Cs4GeSe4 in P42/nmc / r2SCAN+rVV10 / calculated Eg^dir 2.36 eV
Rb3SeF in Pm-3m / hybrid DFT (HSE06) / calculated Eg^dir 3.03 eV / calculated band gap including spin-orbit coupling 2.91 eV / calculated spin-orbit-corrected direct band-gap energy 2.91 eV
Cr2PaSbO8 in I-4m2 / hybrid DFT (HSE06) / calculated Eg^dir 1.67 eV / calculated band gap including spin-orbit coupling 1.53 eV
Cs2TlAl3F12 in R-3m / hybrid DFT (HSE06) / calculated Eg^dir 6.99 eV / calculated band gap including spin-orbit coupling 6.43 eV / calculated spin-orbit-corrected direct band-gap energy 6.49 eV
K3TcH8 in I-42m / hybrid DFT (HSE06) / calculated Eg^dir 3.76 eV / calculated band gap including spin-orbit coupling 3.61 eV
C2O5F2 in P41212 / hybrid DFT (HSE06) / calculated Eg^dir 7.24 eV / calculated band gap including spin-orbit coupling 7.20 eV
AgF in P-6m2 / hybrid DFT (HSE06) / calculated Eg^dir 2.59 eV / calculated band gap including spin-orbit coupling 1.34 eV / calculated spin-orbit-corrected direct band-gap energy 2.44 eV; vs measured: AgF (Fm-3m): smallest direct gap 4.63 eV (single crystal, direct transition at zone centre), band gap 2.8 eV (4.8 K)
BaAgP in P-6m2 / hybrid DFT (HSE06) / calculated Eg^dir 1.43 eV / calculated band gap including spin-orbit coupling 0.65 eV
SrGdAgSe2S in Cmcm / hybrid DFT (HSE06) / calculated Eg^dir 2.63 eV
C22H24N4NiO8 in P-1 / hybrid DFT (HSE06) / calculated Eg^dir 4.11 eV
C9H18Cu2N7 in P-1 / hybrid DFT (HSE06) / calculated Eg^dir 3.60 eV
C12H4N2S2 in P-1 / hybrid DFT (HSE06) / calculated Eg^dir 1.00 eV / calculated band gap including spin-orbit coupling 1.00 eV